Calculated properties

Formula & Space group & System & experiment & Functional & Remark & Result \\
\hline
Cs$_2$PbGeI$_6$ & Fm$\bar{3}$m & - & - & DFT (r2SCAN) & - & mean electron mass 0.15 m_e \\
Ag & C2/m & -1.2% biaxial strain in the (001) plane & unstrained Ag (Fm-3m): volume = 16.87 Å³/atom (diffraction) & rVV10 & - & volume 18 Å³/atom \\
Mo$_4$FeSe$_8$ & F$\bar{4}$3m & - & - & MACE-MPA-0 (machine-learned potential) & - & longitudinal speed of sound in a polycrystal 4.525 km/s; transverse speed of sound in a polycrystal 2.414 km/s; elastic Debye temperature 293.0 K \\
Zr$_2$Se$_3$Te & - & atomically thin sheet & - & hybrid DFT (HSE06) & - & electron affinity 5.2 eV \\
Co$_4$HfZrSi$_4$ & Cmmm & (001) in-plane biaxial strain of +3% & - & DFT (PBEsol) & - & calculated band gap 0.0 eV \\
B4 MgO & - & - & MgO (rock salt, Fm-3m): band gap = 7.7 eV & PBE+D3(BJ) & - & calculated smallest direct gap 3.527 eV \\
GaBP2 & P-4m2 & - & - & PET-MAD-S 1.6 (machine-learned potential) & without LO-TO splitting & top optical phonon 687 cm-1 \\
1T-TiSe$_2$ & - & under biaxial strain of -3.6% in the (0001) plane, other dimensions fixed & - & PBE+D3(BJ) & without LO-TO splitting & top optical phonon 338 cm-1 \\